Q: What does GGA-PBEsol give for In2Al2NP3 [P3m1]?
A: The mean atomic volume is 20.2 Å³/atom.

Q: What does GGA-PBEsol give for SrLi₂Se₂ [I4₁/amd, #141]?
A: The mean atomic volume is 24.7 Å³/atom.

Q: What does SevenNet-l3i5 (machine-learned potential) give for SbGa2NAs2 [Imm2]?
A: The mean atomic volume is 21.4 Å³/atom.

Q: What does r²SCAN give for LuInSc2Tl4Se8 [C2/m] (at 1 GPa)?
A: The mean atomic volume is 26.5 Å³/atom.

Task: estimate the SevenNet-l3i5 (machine-learned potential) result for Mn₃CoPtNi [P4mm, #99].
Answer: mean atomic volume 13.2 Å³/atom

Q: What does GGA-PBEsol give for Pd₄Ag₅ [Immm, #71]?
A: The mean atomic volume is 15.6 Å³/atom.

Q: What does HSE give for lithium potassium molybdate [I4̄, #82]?
A: The mean atomic volume is 19.2 Å³/atom.

Q: What does PET-OMat-S (machine-learned potential) give for TiMoGe [Pnma, #62] (uniaxial [010] strain of +1%)?
A: The mean atomic volume is 16.0 Å³/atom.

Q: What does PET-OMAD-S (machine-learned potential) give for chalcopyrite copper aluminum telluride ((001) plane strained biaxially by +3%)?
A: The mean atomic volume is 27.6 Å³/atom.

Task: estimate the PET-OMAD-S (machine-learned potential) result for Pb₄SSeTe₂ [C2, #5].
Answer: mean atomic volume 30.5 Å³/atom

Q: What does PET-OMat-S (machine-learned potential) give for FePt₂Ni [P4/mmm, #123] ((001) plane strained biaxially by +0.75%)?
A: The mean atomic volume is 13.8 Å³/atom.

Q: What does GFN1-xTB (tight binding) give for 1T-NbS2 [P-3m1] (at 2 GPa)?
A: The mean atomic volume is 15.0 Å³/atom.

Q: What does r²SCAN give for Sc₄C₃ [I4̄3d, #220] ((110) plane strained biaxially by -1.6%)?
A: The mean atomic volume is 13.2 Å³/atom.

Q: What does HSE give for platinum pernitride [Pa3̄, #205] ((001) plane strained biaxially by -1.6%)?
A: The mean atomic volume is 8.9 Å³/atom.

In the lab, HgSe (F-43m) shows a volume of 28.15 Å³/atom (diffraction).
Q: What does r²SCAN give for wurtzite HgSe [P63mc]?
A: The mean atomic volume is 29.6 Å³/atom.

Task: estimate the HSE06+D3 result for C₁₈H₄F₄N₄Se₄ [P1̄, #2].
Answer: mean atomic volume 13.2 Å³/atom

Task: estimate the r²SCAN+D3(BJ) result for C₈H₆I₂N₂ [Pca2₁, #29].
Answer: mean atomic volume 13.2 Å³/atom

Q: What does GGA-PBEsol give for SnGe₃Te₄ [Pmmm, #47]?
A: The mean atomic volume is 27.1 Å³/atom.

Q: What does GFN1-xTB (tight binding) give for GeCSn₆ [Cmm2, #35]?
A: The mean atomic volume is 28.2 Å³/atom.

Q: What does r²SCAN give for Sn4Ge4SeSTe6 [P-1]?
A: The mean atomic volume is 28.1 Å³/atom.

Q: What does BEEF-vdW give for GdSH [P4/nmm, #129]?
A: The mean atomic volume is 16.2 Å³/atom.

Task: estimate the HSE result for HAlTeO₅ [C2/c, #15].
Answer: mean atomic volume 11.7 Å³/atom

Task: estimate the r²SCAN result for WPd₃ [P4/mmm, #123].
Answer: mean atomic volume 15.1 Å³/atom

Q: What does GGA-PBEsol give for Cd₂Pb₃S₃Se₂ [R3̄m, #166]?
A: The mean atomic volume is 24.2 Å³/atom.

Q: What does GGA-PBEsol give for MgHfNi4 [F-43m] (-2.4% biaxial strain in the (001) plane)?
A: The mean atomic volume is 12.5 Å³/atom.

Q: What does vdW-DF-cx give for KCd₂Ge₂As₃ [R3̄m, #166]?
A: The mean atomic volume is 25.9 Å³/atom.

Task: estimate the MACE-MPA-0 (machine-learned potential) result for MgLi2GeS4 [I-42m].
Answer: mean atomic volume 21.1 Å³/atom

Task: estimate the LDA result for Mg₂ZnAl [Amm2, #38].
Answer: mean atomic volume 17.9 Å³/atom

Q: What does PET-OMat-S (machine-learned potential) give for Li₂MgSnTe₄ [I4̄, #82]?
A: The mean atomic volume is 33.7 Å³/atom.

Q: What does GGA-PBEsol give for Ti₆RuTeSe [P6̄, #174]?
A: The mean atomic volume is 16.5 Å³/atom.

Task: estimate the SevenNet-l3i5 (machine-learned potential) result for TiMo₂NiSi₄ [Pm, #6].
Answer: mean atomic volume 14.0 Å³/atom

Q: What does HSE03 give for Pt2ZnGe2 [P-3m1] (at 8 GPa)?
A: The mean atomic volume is 16.0 Å³/atom.